DFT results

Calculations on BaRh2Zn (C2/m, no. 12) with DFT-PBEsol (remark: doubtful: it relaxed to a cell whose proportions differ from the given one's by over 8%) yield an average volume per atom of 22.9 Å³/atom.
With DFT-PBEsol, we obtain for Ga4AsBi3 (P-43m, no. 215) an average volume per atom of 29.3 Å³/atom.
With DFT-r2SCAN, we obtain for CaAl2Se4 (Cccm, no. 66) an average volume per atom of 25.4 Å³/atom.
With PET-OMAD-S (machine-learned potential), we obtain for ordered Ge0.5Si0.5O2 (Cmmm, no. 65) an average volume per atom of 8.6 Å³/atom.
With MACE-MPA-0+D3(BJ) (machine-learned potential), we obtain for Cs2SnHgBr6 (R-3, no. 148) an average volume per atom of 37.0 Å³/atom.
Calculations on Sr2BaAl (P4mm, no. 99) with AM05 yield an average volume per atom of 40.9 Å³/atom.
With r²SCAN+SOC, we obtain for HfIrGa5 (P4/mmm) an average volume per atom of 16.8 Å³/atom.
Calculations on NbRh (P2/m, no. 10) (at 12 GPa) with DFT-r2SCAN yield an average volume per atom of 15.0 Å³/atom. Experimentally, NbRh (P4/mmm) at ambient pressure has a volume of 15.38 Å³/atom (diffraction).
With DFT-r2SCAN, we obtain for cuprite Cu2O (at 4 GPa) an average volume per atom of 12.4 Å³/atom. Experimentally, Cu2O (Pn-3m) at ambient pressure has a volume of 12.96 Å³/atom (diffraction).
With r²SCAN+D3(BJ)-ATM+SOC, we obtain for Rh3P3I5Br (P31m, no. 157) an average volume per atom of 25.4 Å³/atom.
Calculations on PbZnS2 (Pmn21, no. 31) (at 2 GPa) with rVV10 yield an average volume per atom of 24.4 Å³/atom.
Calculations on Rb5LiO6 (Imm2, no. 44) with vdW-DF2 yield an average volume per atom of 22.3 Å³/atom.
Calculations on PbF4 (I4/mmm) (+1% biaxial strain in the (001) plane) with rev-vdW-DF2 yield an average volume per atom of 15.3 Å³/atom. In experiments on unstrained PbF4 (I4/mmm), the volume is 14.48 Å³/atom (diffraction).
With MACE-MPA-0 (machine-learned potential), we obtain for CsVCl6 (F-43m, no. 216) an average volume per atom of 39.6 Å³/atom.
With DFT-HSE06, we obtain for Ni2AlSi2 (P-3m1, no. 164) an average volume per atom of 12.5 Å³/atom.
Calculations on KRbH2F4 (I422) (at 2 GPa) with DFT-r2SCAN yield an average volume per atom of 13.6 Å³/atom.
With rVV10, we obtain for MgAsSe3 (R-3, no. 148) an average volume per atom of 25.6 Å³/atom.
Calculations on Pb2SbAsO4I2 (Amm2) with DFT-PBEsol yield an average volume per atom of 20.8 Å³/atom.
Calculations on CaY3 (P-6m2, no. 187) with DFT-PBEsol yield an average volume per atom of 33.0 Å³/atom.
With revTPSS, we obtain for Ni6Zn2C (Fm-3m, no. 225) an average volume per atom of 10.3 Å³/atom.
Calculations on RuPdP (F-43m) with DFT (LDA) yield an average volume per atom of 13.9 Å³/atom.
Calculations on MnP-type PtGe with HSE12s yield an average volume per atom of 16.2 Å³/atom. Experiment gives PtGe (Pnma) a volume of 16.14 Å³/atom (diffraction).
Calculations on Rb2MgSnSe4 (I-4) with DFT-PBEsol yield an average volume per atom of 32.6 Å³/atom.
Calculations on Sr2OS (R-3m) with DFT (LDA) yield an average volume per atom of 20.7 Å³/atom.
With PET-MAD-S 1.6 (machine-learned potential), we obtain for InY2Ag (P4/mmm, no. 123) an average volume per atom of 25.3 Å³/atom.
With DFT-HSE06, we obtain for Ca2HfNbN4 (P2/m, no. 10) an average volume per atom of 12.4 Å³/atom.
With HISS, we obtain for tetragonal YC2 (I4/mmm, no. 139) (-1% uniaxial strain along [110]) an average volume per atom of 13.7 Å³/atom. Experimentally, unstrained YC2 (I4/mmm) has a volume of 13.95 Å³/atom (diffraction).
Calculations on ordered ZnS0.5Te0.5 (P3m1, no. 156) (-1.2% biaxial strain in the (11-20) plane) with PET-OMat-S (machine-learned potential) yield an average volume per atom of 24.4 Å³/atom.
With DFT-PBEsol, we obtain for MgZr3 (Pmm2, no. 25) an average volume per atom of 22.0 Å³/atom.
With DFT-r2SCAN, we obtain for Sc3LiIn3Si2 (P-62m, no. 189) an average volume per atom of 19.4 Å³/atom.
With DFT-r2SCAN, we obtain for ZrTi2CuO (I4/mcm) an average volume per atom of 14.2 Å³/atom.
With HSE06+D3, we obtain for ClBr (P21/c) an average volume per atom of 36.3 Å³/atom.